Within revTPSS, BaVF6 in No. 166 is found to have a largest single-site spin moment (m_max) of 0.961 μ_B. NaGdSe2 in R-3m was studied in MVS, where its largest single-site spin moment (m_max) equals 6.762 μ_B. Mn3As in No. 182 was studied in hybrid DFT (HSE06) (remark: not the ground state), where its largest single-site spin moment (m_max) equals 3.502 μ_B. BiNi2GaO6 in No. 146 (-3.6% isotropic strain within the (11-20) plane) was studied in r²SCAN+rVV10, where its largest single-site spin moment (m_max) equals 1.549 μ_B. RbKNaCuF6 in No. 216 was studied in DFT (LDA), where its largest single-site spin moment (m_max) equals 1.072 μ_B. Within HSE03, Mn4CuTe8 in No. 216 is found to have a largest single-site spin moment (m_max) of 4.072 μ_B. Within DFT (r2SCAN), VGaF3 in No. 221 (+2% isotropic strain within the (001) plane) is found to have a largest single-site spin moment (m_max) of 2.371 μ_B, a ΔE vs. the undeformed cell of 6.254 meV per atom and a mean biaxial stress (tension positive) of 3.433 GPa. CuMnO2 in No. 2 (-1% isotropic strain within the (001) plane) was studied in SCAN, where its largest single-site spin moment (m_max) equals 3.650 μ_B. Experimentally, unstrained CuMnO2 (triclinic, magnetically ordered, P-1) has an ordered moment of 3.05 μB (powder, for Mn, earlier neutron diffraction). Within BEEF-vdW, CoSi4O10 in P4/ncc is found to have a largest single-site spin moment (m_max) of 1.961 μ_B. Within LAK, Ag2MnSeO6 in No. 146 (at the lattice parameters of Ag2MnTeO6) is found to have a largest single-site spin moment (m_max) of 3.000 μ_B. Within rev-vdW-DF2, HgMnBr6 in No. 12 is found to have a largest single-site spin moment (m_max) of 2.929 μ_B. NpNi2 in No. 166 (+0.5% [0001] uniaxial strain) was studied in DFT (PBEsol) (remark: doubtful: the result may have an error that comes from the set-up or the analysis), where its largest single-site spin moment (m_max) equals 2.973 μ_B. Within DFT (LDA), rhombohedral BiFeO3 in No. 161 is found to have a largest single-site spin moment (m_max) of 3.834 μ_B. Experimentally, it has an ordered moment of 3.75 μB (R3c, for Fe). PbVS3 in Cmc21 (spins alternating (100) planes) was studied in DFT (LDA), where its largest single-site spin moment (m_max) equals 0.767 μ_B. CsLiFeS2 in No. 67 (↑↑↓) was studied in DFT (r2SCAN), where its largest single-site spin moment (m_max) equals 3.244 μ_B and its energy relative to the FM-initialized state equals 154.2 meV per Fe atom. CoPtNi2 in No. 119 was studied in hybrid DFT (HSE06), where its largest single-site spin moment (m_max) equals 2.255 μ_B. Within DFT (r2SCAN), Cr2WCo5 in No. 65 (remark: doubtful: two programs disagree under PBEsol) is found to have a largest single-site spin moment (m_max) of 1.695 μ_B. wolframite-type MnMoO4 ((001) plane strained biaxially by -2.25%, remaining dimensions unchanged) was studied in hybrid DFT (HSE06), where its largest single-site spin moment (m_max) equals 4.452 μ_B. Within hybrid DFT (HSE06), K2PuCl6 in No. 12 is found to have a largest single-site spin moment (m_max) of 3.926 μ_B. VSn2S4Se2 in No. 8 (antiferromagnetic order between adjacent (001) planes) was studied in r²SCAN+D3(BJ), where its largest single-site spin moment (m_max) equals 1.177 μ_B and its relative energy vs. FM start equals -1.10 meV per V atom. Within r²SCAN0, GdCuF6 in No. 166 (at the lattice parameters of LaCuF6) is found to have a largest single-site spin moment (m_max) of 6.806 μ_B. RbRh3O6 in C2/m (on the lattice of RbCo3O6) was studied in DFT (r2SCAN), where its largest single-site spin moment (m_max) equals 0.491 μ_B. Within PBEsol+SOC, Ba2UCuO6 in I4/m is found to have a largest single-site spin moment (m_max) of 0.529 μ_B and a magnitude of the largest atomic orbital magnetic moment of 0.150 μ_B. Within DFT (PBEsol), 1T-Li2NiO2 (moments aligned in the same direction) is found to have a largest single-site spin moment (m_max) of 1.499 μ_B.